* RhPdCuAl (F-43m, no. 216): PET-OMAD-S (machine-learned potential) lowest zone-center optical phonon frequency (negative if imaginary) 171.5 cm^-1
* Hg3SbI3 (Pm, no. 6): DFT (PBEsol) (remark: without LO-TO splitting) highest optical phonon frequency at Γ 177 cm^-1
* Cu4SiGeSe6 (Cm, no. 8): r2SCAN meta-GGA Γ-point frequency of the computational cell's topmost phonon branch 412.9 cm^-1, mixing energy relative to Cu2GeSe3 and Cu2SiSe3 in the Imm2 structure -1.370 meV/atom
* Sc2Zn3Al (Cm, no. 8): DFT (PBEsol) volume 17 Å3/atom
* AgZrPO5 (C2/c, no. 15): r2SCAN meta-GGA heat of formation -2.5 eV atom⁻¹
* Ta6CN5 (P-31m): r2SCAN meta-GGA density of states N(E) averaged over approximately E_F ± 0.4 eV 0.255 states/eV per atom
* InPS3Se (P1, no. 1), [001] axis strained uniaxially by -3%: PET-OMAD-S+D3(BJ) (machine-learned potential) E_strain 2.678 meV/atom, axial stress under uniaxial loading (tensile positive) -1.212 GPa
* Ti3GaC (Pm-3m, no. 221): SG4 heat of formation -0.7 eV atom⁻¹
* Fe4Ga3 (I4/mmm): r2SCAN meta-GGA (remark: without LO-TO splitting) highest optical phonon frequency at Γ 267 cm^-1
* HfZrTiTe6 (R3): optB88-vdW calculated VBM–CBM gap 0.0 eV
* Cd3Hg3Se2Te3S (Cm): DFT-LDA (remark: doubtful: it includes the strain energy of another functional's geometry) heat of formation -0.3 eV atom⁻¹
* Ti6Ga2BC (Fm-3m, no. 225): SCAN+rVV10 calculated VBM–CBM gap 0.0 eV
* KTaF6 (Fm-3m), on the lattice of RbTaF6: DFT (PBEsol) static k value 4
* Ge2SnSi5 (Cm, no. 8): MACE-MPA-0 (machine-learned potential) heat of formation 0.2 eV atom⁻¹
* Sr2IrCd (Cm, no. 8): r2SCAN meta-GGA lowest zone-center optical phonon frequency (negative if imaginary) 76.95 cm^-1
* potassium azide (KN3) (R-3m, no. 166): PET-OMat-S (machine-learned potential) (remark: without LO-TO splitting) highest optical phonon frequency at Γ 2165 cm^-1 [expt.: KN3 (I4/mcm): highest zone-centre phonon = 2002 cm⁻¹ (infrared)]
* In3Ga2Al2N7 (I-4m2, no. 119): PET-OMAD-S (machine-learned potential) elastic modulus C44 99.14 GPa, ν (Hill average) 0.303, calculated Vickers hardness (empirical relation) 11.06 GPa, aggregate compressional wave velocity V_P 6.619 km s⁻¹, aggregate shear-wave velocity V_S 3.518 km s⁻¹, Debye temperature (elastic) 501.0 K
* Mg2Ge2PSb3 (C2): HLE16 (remark: doubtful) direction-averaged optical dielectric constant 11.84, static refractive index n(0) averaged over directions 3.440
* Ca2BiBr (R-3m, no. 166), +2% [0001] uniaxial strain, lateral dimensions fixed: DFT-LDA lowest zone-center optical phonon frequency (negative if imaginary) 45.10 cm^-1
* AlNbO4 (Pnc2), +0.8% uniaxial strain along [100]: HSE06 hybrid DFT lowest zone-center optical phonon frequency (negative if imaginary) 148.9 cm^-1
* CoPdSi (F-43m, no. 216): PET-OMat-S (machine-learned potential) heat of formation -0.4 eV atom⁻¹
* YAgZnAl2 (I4mm, no. 107), lattice fixed to that of YCuZnAl2: DFT-LDA density of states N(E) averaged over approximately E_F ± 0.2 eV 0.392 states/eV per atom
* Y3Sb2Te (P-3m1, no. 164): r2SCAN meta-GGA heat of formation -1.5 eV atom⁻¹
* iron monoaluminide (FeAl) (Imma, no. 74), at 2 GPa: AM05 magnetic moment 0.8 Bohr magnetons per atom
* Ca4TeSI2 (P2/m), on the lattice of Ba4TeSI2: HSE06 hybrid DFT calculated VBM–CBM gap 0.0 eV
* Zr2HfC2N (P-3m1, no. 164): DFT (PBEsol) (remark: without LO-TO splitting) highest optical phonon frequency at Γ 643 cm^-1
* NiAg5 (Cmmm, no. 65): HSEsol calculated VBM–CBM gap 0.0 eV
* MgCd4O5 (I4/m, no. 87): HSE06 hybrid DFT volume 12 Å3/atom
* In2Al3As5 (Imm2, no. 44): PET-MAD-S 1.6 (machine-learned potential) lowest zone-center optical phonon frequency (negative if imaginary) 51.71 cm^-1, orientation-averaged phonon thermal conductivity at 300 K 19.72 W m-1 K-1, direction-averaged lattice contribution to the thermal conductivity at 300 K with every element isotopically pure 19.76 W m-1 K-1
* GeSi5N8 (F-43m, no. 216), [111] axis strained uniaxially by -0.8%: RS-DDH calculated VBM–CBM gap 5.1 eV
* InGaNAs (Pmn21, no. 31): PBEsol+D3(BJ) (remark: doubtful: it includes the strain energy of another functional's geometry) heat of formation -0.1 eV atom⁻¹
* Rb2PdF6 (P-3m1, no. 164): r2SCAN meta-GGA lowest zone-center optical phonon frequency (negative if imaginary) 74.35 cm^-1, direction-averaged optical dielectric constant 2.453, static refractive index n(0) averaged over directions 1.566, birefringence (n_e − n_o) -0.040